Compound & Symmetry & Case & experimental value & Functional & Remark & Result \\
\hline
NaCl-type sodium hydride & - & - & formation enthalpy = -56.27 kJ/mol, or -0.2916 eV/atom (powder, 298.15 K, National Bureau of Standards evaluation of thermochemical measurements) & WC & - & formation energy -0.21 eV/atom \\
KBiO2 & R-3m & at 10 GPa & - & DFT-PBE & without LO-TO splitting & ω$_{max}$(Γ) 432 cm⁻¹ \\
WMo3Te8 & Pmm2 & +2% biaxial strain in the (010) plane & - & PBE0@PBE & - & theoretical E$_{g}$^dir 1.920 eV \\
ordered Cs$_{0.5}$Rb$_{0.5}$H & R$\bar{3}$m & - & - & HSE06@PBE & - & theoretical band gap 3.45 eV \\
ZrHfN & Pm & - & - & PET-OMat-S (machine-learned potential) & - & compression modulus 182 GPa \\
Hg$_{3}$S$_{2}$Te & P3m1 & - & - & DFT-PBE & - & cell volume per atom 30.0 Å3/atom \\
Ni$_{3}$Zr & Pm$\bar{3}$m & lattice parameters set to TiNi$_{3}$ values & - & DFT-PBEsol & doubtful: the average over energy may be far from the value at the Fermi level itself, and can even change the other way & mean density of states in a window of roughly ±0.2 eV centred on E$_{F}$ 0.576 states/eV per atom; Fermi velocity averaged over the Fermi surface 1.673 10⁵ m/s \\
SrCaAsBr & P4/mmm & - & - & DFT-PBEsol & without LO-TO splitting & ω$_{max}$(Γ) 174 cm⁻¹ \\
NbSi & Cmmm & - & - & DFT-PBEsol & - & cell volume per atom 15.4 Å3/atom \\
Zr$_{3}$PbBa$_{2}$O$_{9}$ & P4/mmm & at a pressure of 5 GPa & - & DFT-PBEsol & - & cell volume per atom 14.1 Å3/atom \\
Pd$_{5}$Ca & P6/mmm & - & - & DFT-PBEsol & - & compression modulus 138 GPa \\
delafossite CuAlO2 & R-3m & +1.6% biaxial strain in the (0001) plane & unstrained CuAlO2 (delafossite 3R, R-3m): hole mass = 0.9 m_e (single crystal, in the basal plane, 300 K, ARPES) & DFT-PBE & doubtful & orientationally averaged effective hole mass (harmonic average) 2.833 m0 \\
Sr2Pb2O3S & Fmm2 & +1.6% biaxial strain in the (001) plane & - & HSE06@PBE & - & theoretical E$_{g}$^dir 1.089 eV \\
GaCaN & P4/nmm & ε$_{biax}$ = -0.8% in the (001) plane & - & DFT-PBE & - & mean density of states in a window of roughly ±0.2 eV centred on E$_{F}$ 0.146 states/eV per atom \\
Sn$_{4}$SSe$_{2}$Te & Pm & lattice parameters set to Ge$_{4}$SSe$_{2}$Te values & - & rev-vdW-DF2 & - & mean density of states in a window of roughly ±0.2 eV centred on E$_{F}$ 0.079 states/eV per atom \\
AlGaO3 & R3c & +2.4% biaxial strain in the (0001) plane & - & DFT (LDA) & - & ε$_{s}$ 13.1 \\
KInF4 & I-4m2 & - & - & DFT (LDA) & - & cell volume per atom 15.5 Å3/atom \\
InBAl$_{2}$N$_{4}$ & Cm & - & - & PET-OMAD-S (machine-learned potential) & - & cell volume per atom 10.3 Å3/atom \\
nickel oxide & F$\bar{4}$3m & - & NiO (phase not stated): band gap = 3.6 eV (most typical of reported values) & DFT (LDA) & - & theoretical band gap 0.00 eV \\
Ta2VC3 & Immm & +1.2% biaxial strain in the (100) plane & - & DFT-PBEsol & - & lattice parameter a 3.061 Å; unit-cell parameter b 4.418 Å; unit-cell parameter c 9.343 Å; volumetric mass density 11.80 g/cm³; average nearest-neighbour interatomic distance 2.162 Å; minimum first-shell distance around C 2.152 Å \\
TaNb4N5 & P-6m2 & - & - & PET-OMat-S (machine-learned potential) & - & arithmetic mean of the Voigt and Reuss shear moduli 214.9 GPa; modulus of elasticity (Hill average) 527.6 GPa; elastic stiffness c11 591.7 GPa; elastic stiffness c12 184.9 GPa; elastic stiffness c13 150.7 GPa; elastic stiffness c33 759.4 GPa \\
Sn$_{2}$KAsBr$_{2}$ & P$\bar{6}$m2 & under +2.4% shear between [0001] and [11$\bar{2}$0] & - & DFT-PBEsol & - & average nearest-neighbour interatomic distance 3.042 Å; minimum first-shell distance around Sn 2.927 Å; longest Sn–X distance (X = first-shell neighbor) 3.353 Å \\
Ge$_{2}$HfSiO$_{6}$ & I4mm & at a pressure of 6 GPa & - & DFT-r2SCAN & - & theoretical E$_{g}$^dir 2.349 eV \\
Sn$_{6}$SiC$_{5}$ & Cm & - & - & WC & - & mean density of states in a window of roughly ±0.4 eV centred on E$_{F}$ 0.251 states/eV per atom \\
alpha-tungsten & - & - & bulk modulus = 300 GPa (bcc, single crystal, 298 K, derived from measured single-crystal elastic constants) & DFT-PBE & - & compression modulus 304 GPa \\
Cd$_{4}$ZrCaSb$_{4}$ & P2/m & - & - & DFT-PBE & doubtful & mean density of states in a window of roughly ±0.2 eV centred on E$_{F}$ 0.346 states/eV per atom \\
Al$_{4}$RhEu & Pmma & - & - & PBE+U & - & formation energy -0.59 eV/atom \\
ordered Sn$_{0.5}$Si$_{0.5}$Se$_{2}$ & C2 & ε$_{biax}$ = -3% in the (010) plane & - & DFT-PBE & doubtful & orientationally averaged effective hole mass (harmonic average) 0.993 m0 \\
AsVTe$_{4}$ & Cmmm & at a pressure of 0.5 GPa & - & DFT-PBE & - & mean density of states in a window of roughly ±0.2 eV centred on E$_{F}$ 0.834 states/eV per atom; near-E$_{F}$ spin polarization 35.16 %; largest atomic spin magnetic moment 1.360 μ_B \\
InGaSe2 & P4/mmm & +3% biaxial strain in the (001) plane & - & DFT-PBEsol & doubtful & strain energy 9.747 meV/atom \\
Ti$_{2}$NbHf$_{3}$N$_{6}$ & C2/m & - & - & DFT-r2SCAN & - & Nb-site bond length averaged over the 6 nearest neighbours 2.254 Å \\
InLuN$_{2}$ & P3m1 & - & - & DFT (LDA) & - & cell volume per atom 15.4 Å3/atom \\